Simulation summary

Calculations on AlGa4NP4 in R3m (-4.5% (0001) biaxial strain, out-of-plane dimension fixed) with r²SCAN+D4 yield a calculated bandgap energy of 0.41 eV. With DFT-LDA, we obtain for Pb4SnSe3Te2 in R-3m (remark: doubtful: the gap is so narrow that the bands may be inverted) a hole effective mass mh* harmonically averaged over directions of 0.084 m0. With r²SCAN+D3(BJ), we obtain for ordered Al0.25In0.75Br3 in C2 (biaxially strained by +1.6% in the (100) plane) a mean atomic volume of 31.1 Å³ per atom. Calculations on Fe2Ru9Pd in P4/mmm with PET-OMat-S (machine-learned potential) yield a bulk modulus B of 234 GPa. Calculations on LaPtIn4Ga2 in P4/mmm with DFT (PBEsol) yield a formation energy from the elements of -0.49 eV atom⁻¹. With PET-MAD-S 1.6 (machine-learned potential), we obtain for ScSnBr5 in Immm a lowest zone-center optical phonon frequency (negative if imaginary) of -60.50 1/cm. Calculations on ZnGa3 in P4/mmm with HSE06 hybrid DFT yield a calculated bandgap energy of 0.00 eV. Calculations on CsRb2MnO4 in I-42m (under 1.5 GPa) with LAK yield a maximum spin magnetic moment on a single atom of 1.749 μ_B. Calculations on LiAgAlInS4 in I-4 (applied [001]–[100] shear of +1.5%) with SG4 yield an electron effective mass m* of 0.26 m0. Calculations on TiGaCl6 in R-3 with DFT (PBEsol) yield a near-Fermi-level density of states (DOS, window half-width ≈ 0.2 eV) of 0.320 states/eV per atom, an arithmetic mean of the Voigt and Reuss shear moduli of 25.21 GPa, a VRH Young's modulus of 59.02 GPa, an elastic constant C11 of 54.57 GPa, an elastic constant C12 of 5.30 GPa and an elastic constant C13 of 20.90 GPa. With r²SCAN+SOC, we obtain for VCo in Pm-3m (under uniaxial strain of +3% in the [111] direction, other dimensions fixed) a magnetic moment of 0.98 μB/atom. Experimentally, CdMnTe2 (alloy, F-43m) has a band gap of 2.1 eV (293 K, optical absorption edge). Calculations on CdMnTe2 in R3m with DFT (PBEsol) (remark: not the ground state) yield a calculated bandgap energy of 0.16 eV.